Relaxed structures from a DFT study of interstitial vanadium (V, which isn't a vacancy) in Si (Fd-3m)

They can include metastable forms and reference structures, such as a clean host or a free molecule. Learned potentials proposed many of the starting structures, and made any amorphous part.

A periodic cell (Si54V, charge -1, net moment 4 μB), relaxed in HSE06:
55
Lattice="8.1665 -8.1665 0 8.1665 0 8.1665 0 -8.1665 8.1665" pbc="T T T"
Si 7.487 -6.121 2.036
Si 4.77 -3.399 2.038
Si 2.013 -0.71 1.998
Si 8.845 -10.21 3.412
Si 6.122 -7.488 3.402
Si 3.403 -4.766 3.401
Si 10.207 -6.113 4.746
Si 4.777 -0.671 4.748
Si 7.482 -8.844 4.763
Si 4.765 -6.125 4.763
Si 2.047 -3.404 4.762
Si 7.49 -3.398 4.758
Si 8.84 -12.937 6.126
Si 6.116 -10.22 6.126
Si 11.578 -10.195 6.126
Si 3.399 -7.492 6.129
Si 8.856 -7.48 6.128
Si 6.128 -4.759 6.132
Si 7.481 -11.574 7.477
Si 4.766 -8.843 7.483
Si 10.211 -8.844 7.48
Si 2.045 -6.125 7.481
Si 7.484 -6.126 7.482
Si 12.933 -6.125 7.461
Si 4.762 -3.404 7.482
Si 10.181 -3.374 7.503
Si 7.515 -0.714 7.505
Si 8.842 -15.644 8.848
Si 6.117 -12.936 8.841
Si 3.415 -10.214 8.849
Si 8.845 -10.21 8.845
Si 11.576 -7.48 8.838
Si 8.852 -4.775 8.849
Si 11.567 -12.929 8.863
Si 14.279 -10.205 8.851
Si 6.126 -7.486 8.865
Si 10.204 -11.566 10.197
Si 7.49 -8.85 10.198
Si 12.92 -8.85 10.203
Si 4.76 -6.128 10.207
Si 10.207 -6.134 10.202
Si 7.512 -3.376 10.164
Si 11.495 -15.716 11.53
Si 14.356 -12.871 11.531
Si 8.851 -12.919 11.577
Si 6.136 -10.198 11.58
Si 11.558 -10.219 11.579
Si 8.839 -7.497 11.579
V 12.933 -14.292 12.931
Si 12.917 -11.571 12.914
Si 10.204 -8.852 12.923
Si 7.489 -6.139 12.916
Si 8.848 -10.21 14.289
Si 14.365 -15.717 14.379
Si 11.496 -12.867 14.373

A periodic cell (Si54V, net moment 3 μB), relaxed in HSE06:
55
Lattice="8.1665 -8.1665 0 8.1665 0 8.1665 0 -8.1665 8.1665" pbc="T T T"
Si 7.485 -6.12 2.037
Si 4.769 -3.404 2.038
Si 2.014 -0.709 2.001
Si 8.845 -10.211 3.412
Si 6.125 -7.488 3.401
Si 3.4 -4.764 3.4
Si 7.487 -8.843 4.76
Si 4.762 -6.126 4.754
Si 10.195 -6.112 4.757
Si 2.046 -3.402 4.76
Si 7.487 -3.402 4.756
Si 4.778 -0.685 4.76
Si 8.844 -12.931 6.127
Si 6.127 -10.207 6.131
Si 11.571 -10.202 6.133
Si 3.4 -7.489 6.121
Si 8.85 -7.484 6.134
Si 6.124 -4.765 6.122
Si 7.484 -11.572 7.477
Si 4.765 -8.839 7.479
Si 10.207 -8.847 7.484
Si 2.05 -6.123 7.477
Si 7.477 -6.127 7.48
Si 12.933 -6.13 7.461
Si 4.763 -3.411 7.479
Si 10.171 -3.376 7.521
Si 7.522 -0.724 7.522
Si 8.848 -15.633 8.847
Si 6.121 -12.934 8.837
Si 3.422 -10.211 8.847
Si 8.843 -10.211 8.845
Si 11.572 -7.484 8.837
Si 11.566 -12.93 8.859
Si 14.269 -10.214 8.855
Si 6.124 -7.489 8.859
Si 8.843 -4.789 8.856
Si 10.204 -11.565 10.193
Si 7.489 -8.849 10.195
Si 12.923 -8.843 10.203
Si 4.759 -6.133 10.202
Si 10.211 -6.136 10.204
Si 7.504 -3.386 10.178
Si 11.506 -15.707 11.541
Si 8.849 -12.915 11.566
Si 14.335 -12.882 11.552
Si 6.14 -10.205 11.568
Si 11.55 -10.206 11.562
Si 8.846 -7.504 11.567
V 12.942 -14.279 12.938
Si 12.904 -11.525 12.92
Si 10.204 -8.851 12.922
Si 7.517 -6.157 12.923
Si 8.849 -10.214 14.285
Si 14.371 -15.718 14.368
Si 11.511 -12.848 14.355

A periodic cell (Si54V, net moment 5 μB), relaxed in HSE06:
55
Lattice="8.1665 -8.1665 0 8.1665 0 8.1665 0 -8.1665 8.1665" pbc="T T T"
Si 7.485 -6.128 2.035
Si 4.763 -3.401 2.037
Si 2.006 -0.718 1.995
Si 8.847 -10.208 3.417
Si 6.124 -7.488 3.403
Si 3.402 -4.763 3.403
Si 7.481 -8.846 4.763
Si 4.764 -6.125 4.758
Si 10.201 -6.124 4.757
Si 2.045 -3.405 4.763
Si 7.483 -3.404 4.758
Si 4.765 -0.68 4.759
Si 8.843 -12.929 6.132
Si 6.124 -10.216 6.132
Si 11.57 -10.202 6.131
Si 3.403 -7.487 6.127
Si 8.85 -7.488 6.131
Si 6.124 -4.763 6.128
Si 7.485 -11.571 7.487
Si 4.764 -8.845 7.48
Si 10.21 -8.845 7.486
Si 2.044 -6.125 7.48
Si 7.483 -6.125 7.48
Si 12.932 -6.124 7.483
Si 4.762 -3.405 7.481
Si 10.175 -3.368 7.5
Si 7.519 -0.716 7.5
Si 8.842 -15.646 8.842
Si 6.121 -12.933 8.847
Si 3.412 -10.213 8.844
Si 8.847 -10.208 8.85
Si 14.282 -10.206 8.844
Si 11.572 -7.483 8.846
Si 8.851 -4.772 8.842
Si 11.567 -12.93 8.854
Si 6.126 -7.488 8.854
Si 10.206 -11.57 10.204
Si 7.487 -8.847 10.204
Si 12.93 -8.849 10.203
Si 4.764 -6.125 10.203
Si 10.209 -6.123 10.202
Si 7.523 -3.366 10.162
Si 11.495 -15.72 11.514
Si 14.362 -12.865 11.515
Si 8.848 -12.93 11.57
Si 6.126 -10.202 11.573
Si 11.567 -10.216 11.572
Si 8.844 -7.488 11.571
V 12.93 -14.295 12.938
Si 12.928 -11.57 12.926
Si 10.211 -8.846 12.925
Si 7.493 -6.125 12.926
Si 8.846 -10.209 14.275
Si 14.356 -15.711 14.38
Si 11.502 -12.876 14.379

A periodic cell (Si54V, charge +2, net moment 3 μB), relaxed in DD-RSH-CAM:
55
Lattice="8.1665 -8.1665 0 8.1665 0 8.1665 0 -8.1665 8.1665" pbc="T T T"
Si 7.478 -6.126 2.047
Si 4.763 -3.41 2.048
Si 1.982 -0.74 1.974
Si 8.847 -10.208 3.441
Si 6.119 -7.482 3.408
Si 3.407 -4.769 3.408
Si 7.475 -8.839 4.758
Si 4.764 -6.125 4.757
Si 10.171 -6.129 4.764
Si 2.052 -3.412 4.758
Si 7.476 -3.412 4.759
Si 4.76 -0.716 4.764
Si 8.852 -12.913 6.144
Si 6.141 -10.206 6.144
Si 11.55 -10.213 6.145
Si 3.408 -7.481 6.12
Si 8.841 -7.506 6.145
Si 6.119 -4.77 6.121
Si 7.494 -11.563 7.491
Si 10.197 -8.857 7.493
Si 4.766 -8.837 7.47
Si 2.053 -6.124 7.47
Si 7.475 -6.127 7.471
Si 12.929 -6.126 7.527
Si 4.762 -3.413 7.47
Si 10.153 -3.347 7.534
Si 7.542 -0.736 7.534
Si 8.847 -15.617 8.844
Si 11.557 -12.918 8.846
Si 3.439 -10.209 8.845
Si 14.254 -10.207 8.844
Si 6.136 -7.499 8.847
Si 8.848 -4.802 8.844
Si 6.142 -12.913 8.857
Si 8.845 -10.211 8.863
Si 11.55 -7.506 8.857
Si 7.547 -3.341 10.139
Si 10.207 -11.57 10.203
Si 7.487 -8.848 10.203
Si 12.93 -8.84 10.215
Si 4.763 -6.125 10.17
Si 10.216 -6.125 10.214
Si 11.493 -15.729 11.491
Si 14.37 -12.853 11.489
Si 8.844 -12.918 11.56
Si 6.138 -10.209 11.559
Si 11.555 -10.209 11.56
Si 8.848 -7.5 11.56
V 12.931 -14.292 12.926
Si 12.933 -11.536 12.929
Si 10.218 -8.838 12.924
Si 7.522 -6.122 12.93
Si 8.847 -10.208 14.257
Si 14.361 -15.722 14.364
Si 11.499 -12.862 14.364

A periodic cell (Si54V, charge +1, net moment 4 μB), relaxed in DD-RSH-CAM:
55
Lattice="8.1665 -8.1665 0 8.1665 0 8.1665 0 -8.1665 8.1665" pbc="T T T"
Si 7.483 -6.129 2.039
Si 4.759 -3.404 2.039
Si 1.999 -0.722 1.993
Si 8.847 -10.209 3.422
Si 6.126 -7.489 3.405
Si 3.401 -4.763 3.405
Si 7.483 -8.846 4.759
Si 4.764 -6.125 4.751
Si 10.182 -6.121 4.767
Si 2.044 -3.406 4.759
Si 7.482 -3.408 4.753
Si 4.767 -0.709 4.767
Si 8.85 -12.922 6.14
Si 6.135 -10.207 6.143
Si 11.557 -10.211 6.142
Si 3.405 -7.485 6.117
Si 8.843 -7.496 6.14
Si 6.122 -4.767 6.117
Si 7.488 -11.57 7.492
Si 4.762 -8.839 7.473
Si 10.206 -8.847 7.491
Si 2.05 -6.127 7.472
Si 7.476 -6.124 7.472
Si 12.931 -6.124 7.509
Si 4.764 -3.412 7.473
Si 10.162 -3.358 7.522
Si 7.531 -0.726 7.523
Si 8.85 -15.631 8.845
Si 11.562 -12.926 8.843
Si 3.422 -10.205 8.845
Si 14.27 -10.213 8.844
Si 6.131 -7.492 8.843
Si 8.844 -4.788 8.845
Si 6.13 -12.926 8.857
Si 8.846 -10.209 8.852
Si 11.563 -7.492 8.858
Si 10.206 -11.57 10.197
Si 7.487 -8.847 10.197
Si 12.935 -8.846 10.206
Si 4.764 -6.124 10.179
Si 10.211 -6.122 10.207
Si 7.53 -3.361 10.158
Si 11.506 -15.712 11.507
Si 14.354 -12.87 11.505
Si 8.846 -12.926 11.559
Si 6.133 -10.208 11.558
Si 11.559 -10.21 11.558
Si 8.847 -7.493 11.559
V 12.931 -14.291 12.95
Si 12.927 -11.542 12.933
Si 10.211 -8.843 12.92
Si 7.512 -6.129 12.932
Si 8.846 -10.209 14.268
Si 14.354 -15.717 14.38
Si 11.506 -12.866 14.38

A periodic cell (Si54V, net moment 3 μB), relaxed in DD-RSH-CAM with forces of up to 0.10 eV/Å left:
55
Lattice="8.1665 -8.1665 0 8.1665 0 8.1665 0 -8.1665 8.1665" pbc="T T T"
Si 7.479 -6.108 2.047
Si 4.778 -3.41 2.047
Si 2.016 -0.702 2.018
Si 8.844 -10.211 3.431
Si 6.122 -7.484 3.405
Si 3.404 -4.767 3.405
Si 7.479 -8.843 4.768
Si 4.764 -6.125 4.759
Si 10.193 -6.095 4.768
Si 2.047 -3.409 4.767
Si 7.489 -3.401 4.752
Si 4.79 -0.704 4.765
Si 8.838 -12.933 6.13
Si 6.119 -10.215 6.133
Si 11.571 -10.203 6.132
Si 3.4 -7.488 6.122
Si 8.855 -7.487 6.129
Si 6.127 -4.763 6.122
Si 12.93 -6.123 7.45
Si 7.484 -11.57 7.475
Si 4.766 -8.842 7.476
Si 10.211 -8.847 7.475
Si 2.047 -6.119 7.475
Si 7.481 -6.132 7.473
Si 4.761 -3.408 7.474
Si 10.162 -3.358 7.547
Si 7.529 -0.726 7.546
Si 6.121 -12.929 8.834
Si 11.559 -12.917 8.847
Si 8.847 -10.209 8.84
Si 6.135 -7.501 8.847
Si 11.573 -7.486 8.833
Si 8.853 -15.618 8.865
Si 3.434 -10.201 8.867
Si 14.257 -10.217 8.867
Si 8.839 -4.801 8.864
Si 4.764 -6.126 10.135
Si 10.204 -11.56 10.19
Si 7.493 -8.856 10.189
Si 12.915 -8.841 10.213
Si 10.215 -6.142 10.212
Si 7.506 -3.386 10.184
Si 11.55 -15.682 11.517
Si 14.308 -12.906 11.523
Si 8.858 -12.911 11.568
Si 6.141 -10.201 11.567
Si 11.553 -10.217 11.57
Si 8.836 -7.506 11.568
V 12.933 -14.289 12.908
Si 12.907 -11.547 12.935
Si 10.205 -8.849 12.919
Si 7.505 -6.154 12.934
Si 14.367 -15.739 14.35
Si 8.846 -10.208 14.284
Si 11.491 -12.844 14.353

A periodic cell (Si54V, charge -1), relaxed in DD-RSH-CAM:
55
Lattice="8.1665 -8.1665 0 8.1665 0 8.1665 0 -8.1665 8.1665" pbc="T T T"
Si 7.485 -6.108 2.043
Si 4.781 -3.403 2.046
Si 2.04 -0.684 2.041
Si 8.843 -10.213 3.418
Si 6.129 -7.489 3.407
Si 3.398 -4.76 3.407
Si 10.202 -6.094 4.737
Si 7.483 -3.403 4.745
Si 4.791 -0.681 4.737
Si 7.486 -8.849 4.776
Si 4.764 -6.124 4.76
Si 2.041 -3.401 4.778
Si 8.828 -12.944 6.123
Si 6.111 -10.229 6.122
Si 11.585 -10.187 6.119
Si 3.4 -7.488 6.128
Si 8.866 -7.471 6.119
Si 6.127 -4.763 6.128
Si 7.486 -11.57 7.478
Si 4.772 -8.85 7.478
Si 10.213 -8.84 7.474
Si 2.04 -6.117 7.48
Si 7.486 -6.136 7.48
Si 12.939 -6.119 7.509
Si 4.753 -3.403 7.477
Si 10.187 -3.388 7.51
Si 7.502 -0.706 7.507
Si 6.128 -12.925 8.844
Si 8.85 -10.205 8.837
Si 11.571 -7.485 8.84
Si 8.848 -15.637 8.859
Si 11.569 -12.933 8.852
Si 3.421 -10.207 8.861
Si 14.268 -10.214 8.862
Si 6.122 -7.489 8.853
Si 8.839 -4.785 8.864
Si 10.206 -11.566 10.186
Si 7.49 -8.85 10.187
Si 12.913 -8.845 10.212
Si 4.763 -6.127 10.177
Si 10.209 -6.143 10.212
Si 7.477 -3.408 10.21
Si 11.558 -15.658 11.544
Si 8.857 -12.915 11.567
Si 14.294 -12.936 11.552
Si 6.136 -10.194 11.569
Si 11.558 -10.223 11.571
Si 8.835 -7.501 11.572
V 12.931 -14.289 12.914
Si 12.907 -11.567 12.912
Si 10.211 -8.848 12.914
Si 7.494 -6.151 12.913
Si 14.321 -15.682 14.343
Si 11.539 -12.899 14.34
Si 8.847 -10.212 14.273

A periodic cell (Si54V, charge +3), relaxed in DD-RSH-CAM:
55
Lattice="8.1665 -8.1665 0 8.1665 0 8.1665 0 -8.1665 8.1665" pbc="T T T"
Si 7.473 -6.135 2.044
Si 4.751 -3.415 2.043
Si 1.991 -0.728 2.014
Si 8.843 -10.212 3.446
Si 6.122 -7.483 3.407
Si 3.405 -4.768 3.408
Si 4.764 -6.125 4.749
Si 7.478 -8.835 4.757
Si 10.162 -6.111 4.769
Si 2.053 -3.412 4.757
Si 7.473 -3.416 4.767
Si 4.776 -0.73 4.767
Si 8.853 -12.912 6.144
Si 6.145 -10.202 6.144
Si 11.55 -10.212 6.145
Si 3.413 -7.476 6.114
Si 8.845 -7.505 6.145
Si 6.115 -4.775 6.114
Si 7.496 -11.56 7.488
Si 10.195 -8.86 7.491
Si 4.759 -8.835 7.464
Si 2.055 -6.13 7.465
Si 7.474 -6.12 7.464
Si 12.93 -6.126 7.513
Si 4.77 -3.414 7.464
Si 10.136 -3.338 7.577
Si 7.551 -0.751 7.578
Si 6.142 -12.912 8.846
Si 11.552 -12.912 8.833
Si 6.143 -7.505 8.832
Si 11.55 -7.506 8.844
Si 8.863 -15.61 8.853
Si 3.444 -10.192 8.853
Si 8.844 -10.211 8.859
Si 14.249 -10.228 8.858
Si 8.828 -4.808 8.857
Si 4.762 -6.127 10.141
Si 10.207 -11.567 10.197
Si 7.488 -8.85 10.197
Si 12.941 -8.834 10.209
Si 10.222 -6.117 10.21
Si 7.526 -3.365 10.185
Si 11.555 -15.672 11.499
Si 8.837 -12.912 11.545
Si 14.3 -12.918 11.521
Si 6.144 -10.222 11.544
Si 11.549 -10.195 11.543
Si 8.858 -7.506 11.545
Si 12.917 -11.513 12.935
Si 10.222 -8.834 12.931
Si 7.539 -6.141 12.937
V 12.921 -14.3 12.995
Si 8.847 -10.208 14.244
Si 14.38 -15.734 14.311
Si 11.496 -12.833 14.311

A periodic cell (Si54V, charge +3, net moment 2 μB), relaxed in DD-RSH-CAM:
55
Lattice="8.1665 -8.1665 0 8.1665 0 8.1665 0 -8.1665 8.1665" pbc="T T T"
Si 7.477 -6.127 2.05
Si 1.99 -0.733 1.991
Si 4.761 -3.411 2.05
Si 8.847 -10.208 3.434
Si 6.12 -7.484 3.398
Si 3.406 -4.768 3.398
Si 7.475 -8.839 4.765
Si 4.764 -6.125 4.761
Si 10.16 -6.124 4.768
Si 2.052 -3.413 4.765
Si 7.475 -3.412 4.769
Si 4.765 -0.726 4.767
Si 8.854 -12.916 6.14
Si 6.14 -10.204 6.14
Si 11.552 -10.216 6.14
Si 3.41 -7.479 6.115
Si 8.837 -7.504 6.141
Si 6.117 -4.771 6.114
Si 7.496 -11.561 7.495
Si 10.197 -8.858 7.495
Si 4.763 -8.836 7.477
Si 2.054 -6.126 7.478
Si 7.472 -6.124 7.479
Si 12.929 -6.126 7.535
Si 4.764 -3.415 7.478
Si 10.156 -3.35 7.543
Si 7.539 -0.733 7.543
Si 8.849 -15.62 8.84
Si 6.141 -12.913 8.845
Si 11.556 -12.919 8.842
Si 3.435 -10.206 8.839
Si 14.257 -10.21 8.839
Si 6.136 -7.5 8.842
Si 11.55 -7.506 8.846
Si 8.845 -4.798 8.839
Si 8.845 -10.21 8.856
Si 10.206 -11.568 10.207
Si 7.488 -8.849 10.207
Si 12.932 -8.84 10.217
Si 4.764 -6.125 10.175
Si 10.217 -6.124 10.217
Si 7.542 -3.347 10.154
Si 11.501 -15.72 11.491
Si 8.837 -12.914 11.548
Si 14.363 -12.86 11.489
Si 6.141 -10.216 11.548
Si 11.552 -10.202 11.549
Si 8.855 -7.504 11.55
Si 12.928 -11.527 12.933
Si 10.22 -8.837 12.936
Si 7.531 -6.127 12.933
V 12.93 -14.292 12.952
Si 14.369 -15.729 14.345
Si 11.492 -12.854 14.345
Si 8.847 -10.208 14.252

A periodic cell (Si54V, charge +1, net moment 2 μB), relaxed in DD-RSH-CAM:
55
Lattice="8.1665 -8.1665 0 8.1665 0 8.1665 0 -8.1665 8.1665" pbc="T T T"
Si 7.482 -6.122 2.045
Si 4.769 -3.406 2.047
Si 1.995 -0.727 1.986
Si 8.844 -10.211 3.429
Si 6.121 -7.485 3.405
Si 3.404 -4.768 3.405
Si 7.483 -8.838 4.76
Si 4.763 -6.126 4.758
Si 10.181 -6.119 4.755
Si 2.051 -3.406 4.759
Si 7.485 -3.403 4.761
Si 4.771 -0.696 4.758
Si 8.85 -12.924 6.133
Si 6.131 -10.203 6.135
Si 11.564 -10.207 6.138
Si 3.402 -7.487 6.122
Si 8.846 -7.493 6.141
Si 6.123 -4.766 6.122
Si 7.483 -11.571 7.475
Si 10.199 -8.856 7.487
Si 4.764 -8.837 7.477
Si 2.051 -6.124 7.475
Si 7.478 -6.124 7.475
Si 12.929 -6.137 7.499
Si 4.766 -3.409 7.474
Si 10.168 -3.366 7.532
Si 7.532 -0.729 7.533
Si 8.846 -15.624 8.849
Si 6.131 -12.923 8.85
Si 3.432 -10.211 8.85
Si 8.839 -10.217 8.848
Si 11.553 -7.5 8.85
Si 11.558 -12.918 8.852
Si 14.262 -10.21 8.854
Si 6.135 -7.497 8.854
Si 8.847 -4.796 8.854
Si 10.203 -11.564 10.196
Si 7.491 -8.853 10.197
Si 12.923 -8.842 10.209
Si 4.754 -6.136 10.172
Si 10.211 -6.134 10.212
Si 7.524 -3.366 10.158
Si 11.495 -15.721 11.514
Si 14.35 -12.864 11.52
Si 8.844 -12.908 11.566
Si 6.145 -10.208 11.569
Si 11.545 -10.203 11.563
Si 8.847 -7.511 11.567
V 12.95 -14.271 12.917
Si 12.908 -11.514 12.915
Si 10.207 -8.847 12.926
Si 7.531 -6.153 12.922
Si 8.852 -10.213 14.284
Si 14.374 -15.721 14.366
Si 11.506 -12.848 14.352

A periodic cell (Si54V, charge -1, net moment 2 μB), relaxed in DD-RSH-CAM with forces of up to 0.12 eV/Å left:
55
Lattice="8.1665 -8.1665 0 8.1665 0 8.1665 0 -8.1665 8.1665" pbc="T T T"
Si 7.483 -6.114 2.032
Si 4.767 -3.405 2.031
Si 2.019 -0.698 2.01
Si 8.845 -10.21 3.42
Si 6.126 -7.486 3.399
Si 3.399 -4.766 3.398
Si 7.492 -3.401 4.749
Si 7.483 -8.844 4.764
Si 4.763 -6.125 4.752
Si 10.2 -6.093 4.776
Si 2.044 -3.408 4.764
Si 4.79 -0.709 4.773
Si 8.836 -12.933 6.134
Si 6.12 -10.211 6.14
Si 11.57 -10.207 6.139
Si 3.398 -7.489 6.122
Si 8.856 -7.486 6.134
Si 6.128 -4.764 6.121
Si 12.932 -6.121 7.418
Si 7.481 -11.572 7.481
Si 4.758 -8.842 7.48
Si 10.215 -8.843 7.482
Si 2.049 -6.123 7.479
Si 7.478 -6.128 7.478
Si 4.769 -3.409 7.478
Si 10.156 -3.359 7.519
Si 7.533 -0.727 7.517
Si 6.106 -12.939 8.831
Si 8.848 -10.208 8.846
Si 11.589 -7.474 8.829
Si 8.848 -15.631 8.856
Si 11.571 -12.924 8.854
Si 3.415 -10.208 8.855
Si 14.275 -10.212 8.856
Si 6.124 -7.496 8.853
Si 8.841 -4.788 8.857
Si 10.209 -11.562 10.192
Si 7.488 -8.854 10.191
Si 12.927 -8.844 10.197
Si 4.767 -6.126 10.168
Si 10.21 -6.135 10.197
Si 7.505 -3.389 10.177
Si 11.541 -15.7 11.539
Si 14.318 -12.889 11.544
Si 8.86 -12.918 11.567
Si 6.133 -10.207 11.565
Si 11.561 -10.211 11.568
Si 8.835 -7.5 11.567
V 12.933 -14.288 12.929
Si 12.907 -11.542 12.943
Si 10.201 -8.85 12.916
Si 7.499 -6.155 12.941
Si 8.845 -10.209 14.284
Si 14.362 -15.745 14.377
Si 11.495 -12.835 14.38

A periodic cell (Si54V, charge -1, net moment 4 μB), relaxed in DD-RSH-CAM:
55
Lattice="8.1665 -8.1665 0 8.1665 0 8.1665 0 -8.1665 8.1665" pbc="T T T"
Si 7.485 -6.123 2.033
Si 4.768 -3.401 2.036
Si 2.005 -0.717 1.985
Si 8.846 -10.21 3.417
Si 6.12 -7.486 3.401
Si 3.405 -4.768 3.401
Si 10.194 -6.117 4.75
Si 7.478 -8.842 4.759
Si 4.765 -6.125 4.761
Si 2.051 -3.407 4.758
Si 7.488 -3.398 4.759
Si 4.774 -0.682 4.752
Si 8.847 -12.931 6.133
Si 6.121 -10.215 6.134
Si 11.572 -10.201 6.134
Si 3.4 -7.491 6.129
Si 8.848 -7.486 6.135
Si 6.127 -4.76 6.131
Si 7.482 -11.575 7.478
Si 4.762 -8.841 7.483
Si 10.21 -8.843 7.482
Si 2.048 -6.13 7.481
Si 7.482 -6.121 7.482
Si 12.934 -6.124 7.463
Si 4.766 -3.406 7.482
Si 10.173 -3.366 7.499
Si 7.52 -0.722 7.5
Si 8.836 -15.643 8.844
Si 6.119 -12.935 8.844
Si 3.416 -10.218 8.848
Si 8.845 -10.211 8.846
Si 11.575 -7.48 8.841
Si 8.857 -4.776 8.847
Si 11.563 -12.926 8.863
Si 14.277 -10.202 8.851
Si 6.13 -7.489 8.865
Si 10.201 -11.565 10.199
Si 7.493 -8.85 10.199
Si 12.923 -8.848 10.2
Si 4.76 -6.127 10.203
Si 10.209 -6.131 10.199
Si 7.521 -3.368 10.151
Si 11.487 -15.723 11.532
Si 14.367 -12.863 11.532
Si 8.845 -12.918 11.576
Si 6.138 -10.202 11.578
Si 11.557 -10.216 11.578
Si 8.845 -7.497 11.578
V 12.932 -14.292 12.928
Si 12.921 -11.563 12.917
Si 10.206 -8.852 12.923
Si 7.5 -6.134 12.919
Si 8.848 -10.21 14.287
Si 14.368 -15.717 14.384
Si 11.492 -12.867 14.38

A periodic cell (Si54V, net moment 3 μB), relaxed in DD-RSH-CAM:
55
Lattice="8.1665 -8.1665 0 8.1665 0 8.1665 0 -8.1665 8.1665" pbc="T T T"
Si 7.483 -6.129 2.032
Si 4.762 -3.402 2.035
Si 1.999 -0.723 1.984
Si 8.847 -10.208 3.421
Si 6.122 -7.487 3.401
Si 3.404 -4.765 3.402
Si 7.477 -8.845 4.76
Si 4.764 -6.125 4.757
Si 10.19 -6.127 4.761
Si 2.049 -3.407 4.759
Si 7.483 -3.403 4.759
Si 4.765 -0.689 4.762
Si 8.85 -12.925 6.137
Si 6.127 -10.213 6.138
Si 11.565 -10.206 6.137
Si 3.403 -7.487 6.126
Si 8.843 -7.493 6.137
Si 6.124 -4.764 6.127
Si 7.485 -11.572 7.488
Si 4.76 -8.843 7.481
Si 10.21 -8.844 7.488
Si 2.046 -6.13 7.481
Si 7.481 -6.12 7.481
Si 12.932 -6.124 7.48
Si 4.767 -3.407 7.482
Si 10.168 -3.36 7.493
Si 7.525 -0.725 7.494
Si 8.836 -15.645 8.839
Si 6.121 -12.934 8.847
Si 3.412 -10.217 8.842
Si 14.282 -10.203 8.844
Si 11.573 -7.482 8.847
Si 8.856 -4.772 8.839
Si 11.564 -12.928 8.855
Si 8.846 -10.208 8.851
Si 6.129 -7.49 8.855
Si 10.204 -11.569 10.206
Si 7.49 -8.848 10.207
Si 12.932 -8.848 10.2
Si 4.764 -6.125 10.202
Si 10.21 -6.122 10.198
Si 7.53 -3.36 10.151
Si 11.486 -15.726 11.519
Si 14.372 -12.859 11.521
Si 8.844 -12.929 11.571
Si 6.128 -10.205 11.573
Si 11.565 -10.213 11.572
Si 8.85 -7.489 11.571
V 12.93 -14.294 12.936
Si 12.929 -11.561 12.929
Si 10.212 -8.847 12.925
Si 7.504 -6.123 12.928
Si 8.846 -10.209 14.272
Si 14.362 -15.711 14.385
Si 11.497 -12.875 14.384
